Simulation summary

Calculations on 1T-HfSe2 (P-3m1) with HSE06 yield a calculated band gap of 0.89 eV. As measured, it has a band gap of 1.13 eV (n-type).
Calculations on the (001) surface of Sc3Al2N5 (Immm) (15.2 Å film) with PBEsol yield a calculated band gap of 0.58 eV.
With PBE, we obtain for the (11-20) surface plane of hexagonal molybdenum phosphide (4.9 Å thick film) a calculated band gap of 0.00 eV. In the lab, bulk MoP (P-6m2) shows a band gap of 0 eV (a metal, no gap).
Calculations on the (110) surface plane of B2 PdAl (4.4 Å thick film) with RPBE yield a calculated band gap of 0.00 eV.
With HSE06@PBE, we obtain for the (100) surface of GeSi2 (C2/m) (17.7 Å film, hydrogen-capped) a calculated band gap of 1.37 eV.
Calculations on a 2D sheet of Sn<sub>2</sub>Pt<sub>2</sub>Se<sub>7</sub>S with revPBE yield a calculated band gap of 0.85 eV.
Calculations on Ge3Si3N8 (Pm) with RPBE yield a calculated band gap of 3.46 eV.
Calculations on Pt<sub>2</sub>Co<sub>2</sub>Ga<sub>3</sub>Al<sub>3</sub> (Pm) with LDA yield a calculated band gap of 0.00 eV.
Calculations on Sn3MgO4 (P-1) with HSE06 yield a calculated band gap of 1.65 eV.
Calculations on the (010) surface plane of GeSi<sub>2</sub>N<sub>4</sub> (P2<sub>1</sub>/m) (7.4 Å thick film) with HSE06@PBE yield a calculated band gap of 2.34 eV.
With HSE06@PBE, we obtain for the (110) surface plane of hawleyite (cadmium sulfide) (10.3 Å thick film) a calculated band gap of 2.47 eV. As measured, bulk CdS (cubic, F-43m) has a band gap of 2.41 eV.
With LAK, we obtain for wurtzite AlP (P63mc) a calculated band gap of 2.66 eV. Measurements on AlP (cubic, F-43m) find a band gap of 2.42 eV.
Calculations on BST50 (BaSrTi<sub>2</sub>O<sub>6</sub>) (Fm-3m) with HSE06 yield a calculated band gap of 3.17 eV. Experiment gives Ba0.5Sr0.5TiO3 (alloy, Pm-3m) an optical gap of 3.05 eV (film, spin-coated at 5500 rpm on Si(100), annealed 850 C, reflectance Tauc plot).
Calculations on Cs<sub>2</sub>CdHgCl<sub>6</sub> (Fm-3m) with HSE06@PBE yield a calculated band gap of 1.74 eV.
Calculations on ScAlBr<sub>4</sub>Cl<sub>2</sub> (P-1) with HSE06 yield a calculated band gap of 3.29 eV.
Calculations on a sheet of Hf2ZrS3Se3 (Cm) (1 layer) with HSE06@PBE yield a calculated band gap of 1.56 eV.
Calculations on the (010) surface plane of GeCSi<sub>6</sub> (Cm) (3.7 Å thick film) with PBEsol yield a calculated band gap of 0.65 eV.
With HSE06, we obtain for the (0001) surface plane of A-type scandium oxide (5.5 Å thick film) a calculated band gap of 5.66 eV. Measurements on bulk Sc2O3 (Ia-3) find a band gap of 6.0 eV (approximate).
With PBE, we obtain for a slab cut parallel to the (10-10) plane of Pt<sub>2</sub>Al<sub>3</sub> (around 11 angstroms thick, outermost aluminum swapped out for gallium) a calculated band gap of 0.00 eV.
With PBEsol, we obtain for K3RbF2Cl2 (Pm) a calculated band gap of 4.89 eV.
With HSE06, we obtain for the (11-20) surface plane of ScAlSb<sub>2</sub> (R3m) (4.5 Å thick film) (remark: doubtful: the cells may differ in a second way, such as a distortion that only some of them made, so their differences needn't come from the stated change) a calculated band gap of 1.61 eV.
With PBE, we obtain for Sr<sub>2</sub>HfSnO<sub>6</sub> (I4/m) a calculated band gap of 3.88 eV.
With HSEsol, we obtain for the (100) surface plane of zirconium titanate (ZrTiO<sub>4</sub>) (I-4m2) (3.9 Å thick film) a calculated band gap of 5.18 eV. As measured, bulk ZrTiO4 (alloy, Pbcn) has a band gap of 3.65 eV (diffuse reflectance at room temperature).
With PBEsol, we obtain for the (110) surface of CsCl-type CsBr (Pm-3m) (12.0 Å film) a calculated band gap of 3.98 eV. Experimentally, bulk CsBr (CsCl type, Pm-3m) has a band gap of 7.3 eV (mostly low-temperature values).